| formula | symmetry | lab value | method | remark | cell volume per atom [Å³/atom] |
|---|---|---|---|---|---|
| gray As | R-3m | volume = 21.53 Å³/atom (diffraction) | PET-OMAD-S (machine-learned potential) | doubtful: it relaxed to a cell whose proportions differ from the given one's by over 8% | 20.7 |
| cubic AlRuLa₂O₆ | Fm3̄m | - | LDA | - | 11.1 |